Calculated properties

Task: estimate the r²SCAN+U+rVV10 result for TiSnO2 (P2_1/m, No. 11).
Answer: ΔH_f -2.40 eV/atom

Q: What does DFT (r2SCAN) give for PbTiO3 (Pcca, No. 54)?
A: The ΔH_f is -2.48 eV/atom.
Experiment gives PbTiO3 (P4mm) a formation enthalpy of -1191 kJ/mol (single crystal, 298 K, Knudsen effusion mass spectrometry with DSC heat capacities).

Q: What does r²SCAN+rVV10 give for rutile (TiO2)?
A: The ΔH_f is -3.37 eV/atom.
In the lab, it shows a formation enthalpy of -944 kJ/mol (rutile, 298 K).

Task: estimate the r²SCAN+rVV10 result for YMgAsS (P3m1, No. 156).
Answer: ΔH_f -1.66 eV/atom

Q: What does DFT (r2SCAN) give for TiMo4Ga2 (Pmmm)?
A: The ΔH_f is -0.26 eV/atom.

Task: estimate the r²SCAN+rVV10 result for Lu2In3P5 (Pm).
Answer: ΔH_f -0.87 eV/atom

Task: estimate the r²SCAN+U result for FeSi2O6 (C2/c, No. 15).
Answer: ΔH_f -2.46 eV/atom

Q: What does r²SCAN+rVV10 give for Li2C2O4·6H2O (P-1, No. 2)?
A: The ΔH_f is -1.26 eV/atom.

Q: What does r²SCAN+rVV10 give for NbRuS4 (Pm)?
A: The ΔH_f is -0.88 eV/atom.

Task: estimate the DFT (r2SCAN) result for A15 Ta (non-spin-polarized).
Answer: ΔH_f 0.02 eV/atom

Task: estimate the r²SCAN+rVV10 result for FeS2 (I-42d, No. 122).
Answer: ΔH_f -0.17 eV/atom
Experimentally, FeS2 (pyrite, Pa-3) has a formation enthalpy of -178.2 kJ/mol, or -0.6156 eV/atom (298 K).

Q: What does DFT (r2SCAN) give for In2RuO5 (C2/m, No. 12)?
A: The ΔH_f is -1.47 eV/atom.

Q: What does DFT (r2SCAN) give for Cu7O3 (Cmce, No. 64)?
A: The ΔH_f is -0.41 eV/atom.

Task: estimate the DFT (r2SCAN) result for ScGa2N3 (Pnma, No. 62).
Answer: ΔH_f -0.90 eV/atom

Task: estimate the DFT (r2SCAN) result for Zr4TaB2 (P2_1/m, No. 11).
Answer: ΔH_f -0.44 eV/atom

Task: estimate the DFT (r2SCAN) result for YRhZnSi (Pna2_1, No. 33).
Answer: ΔH_f -0.80 eV/atom